First-principles data

With our DFT code (PBEsol), we obtain for InSe: monolayer InSe with 1 Au and 2 O added, and 1 Se removed, structure adaf04 an energy from the start of -2.81 eV.
With HSE06 defect energies in mass action, we obtain for Nb-doped (10^20.55 cm⁻³) WS2 alloyed with 34% WSe2 and grown at 1100 °C with an anion share of 0.72 a log10 of the holes per cm³ of 20.55, a log10 of the solubility per cm³ of 20.77 and a supersaturation of -0.149 eV.
Calculations on the H3CO-Si(O)-Si-OH dimer structure with VASP (PBE, initial state) yield a Si 2p shift of the left atom of 0.63 eV.
With r2SCAN meta-GGA, we obtain for LaTcSi [P213] a volume of 22.0 Å³/atom.
Calculations on the (001) surface of Hf2N2Po [Immm] with r2SCAN+rVV10 yield a surface energy of 0.61 J/m2.
With vdW-DF-cx, we obtain for barium hydride fluoride [Pnma] a magnetic moment of 0.00 μB/atom.
With the study of doping limits (r2SCAN, against HSE06's band edges), we obtain for silver tantalate [R-3c] a p-type doping limit above the valence-band top of 1.00 eV and a n-type doping limit below the conduction-band bottom of 1.72 eV.
Calculations on Sr5La7Cu12O36 [C2] with r2SCAN meta-GGA yield a volume of 11.3 Å³/atom.
Calculations on SrThAl4 [P6/mmm] with r2SCAN meta-GGA yield a volume of 25.8 Å³/atom.
With GGA-PBE, we obtain for the (10-10) surface of hcp ruthenium metal [P63/mmc] a surface energy of 2.96 J/m2.
Calculations on KInCl2 [Cmcm] with r2SCAN+rVV10 yield a formation energy of -1.62 eV/atom.
With r2SCAN+rVV10, we obtain for delta′-LiAl3 [Pm-3m] a formation energy of -0.08 eV/atom.
Calculations on iridium trifluoride [R-3c] with HSE06 hybrid DFT yield a calculated band gap of 3.31 eV.
With r2SCAN+rVV10, we obtain for Cs2SnI2Cl2 [Fmm2] a volume of 41.6 Å³/atom.
Calculations on Pb7PtI16 [P-1] (element: Pt) with r2SCAN+rVV10, harmonic yield a root-mean-square displacement of Pt along one axis at 298 K by r2SCAN of 0.172 Å.
With our DFT code (PBEsol), we obtain for MoS2: monolayer MoS2 with 1 Cl and 1 H added, and 1 S removed, structure a11fdb an energy from the start of -1.15 eV.
Calculations on YInF6 [P21/m] with r2SCAN+rVV10 yield a density-of-states mass of the electrons of 0.59 mₑ, an electron mass in the lightest direction of 0.54 mₑ, an electron mass in the heaviest direction of 0.69 mₑ, an electrons' distance to the next band at their edge of 1.92 eV, a density-of-states mass of the holes of 8.10 mₑ and a hole mass in the lightest direction of 2.16 mₑ.
Calculations on Ba2Pd6Sb [C2/m] with r2SCAN meta-GGA yield a formation energy of -0.56 eV/atom.
Calculations on La2AsO2 [Cmce] with r2SCAN meta-GGA yield a density of 5.68 g/cm³, an energy above competing phases of 18 meV/atom and a cohesive energy of 6.25 eV/atom.
With r2SCAN meta-GGA, we obtain for SrPd2P2 [P4/nmm] a formation energy of -0.85 eV/atom.
Calculations on ThTeO4 [P21/c] with r2SCAN+D4 yield a volume of 15.5 Å³/atom.
Calculations on MgBe2N2 [R-3m] with HSE06+D3 yield a volume of 8.8 Å³/atom. Experimentally, MgBe2N2 (P-3m1) has a volume of 7.70 Å³/atom (diffraction).
Calculations on BAs, doped with 10^19.3 cm⁻³ Be, grown at 900 °C with anion share 1 with VASP (PBEsol with hybrid band edges) yield a log10 of the holes per cm³ of 19.30, an acceptor level of 0.0474 eV and a supersaturation of 0.0375 eV.
Calculations on orthorhombic CaHfO3 [Pnma] with DD-r2SCANH with spin-orbit coupling yield an excess of the least direct gap over the band gap by DD-r2SCANH of 0.00 eV.
With VASP (PBEsol), we obtain for AlSb with 10% AlAs, doped with 10^19.7 cm⁻³ Si and 10^19.5 cm⁻³ Te, grown at 900 °C with anion share 0 a log10 of the holes per cm³ of 19.26, a log10 of the solubility per cm³ of 19.94 and a supersaturation of -0.138 eV.
With r2SCAN meta-GGA, we obtain for rubidium niobate [R3m] a magnetic moment of 0.00 μB/atom.
Calculations on Mg2ZnO3 [P-3m1] with r2SCAN meta-GGA yield a volume of 9.4 Å³/atom.
Calculations on NaMgSb [P4/nmm] with HSE06 hybrid DFT yield a calculated least direct gap of 1.72 eV.
With r2SCAN meta-GGA, we obtain for the (041) surface of La4NiN [Cmcm] (nonmagnetic calculation) a work function of 2.81 eV.
With r2SCAN meta-GGA, we obtain for Y3CNF2 [P2/m] a volume of 14.7 Å³/atom.
Calculations on half-Heusler TiRhSb [F-43m] with r2SCAN+rVV10 yield a magnetic moment of 0.00 μB/atom.
Calculations on BaCdZnO3 [C2/m] with HSE06 hybrid DFT yield a calculated least direct gap of 2.86 eV.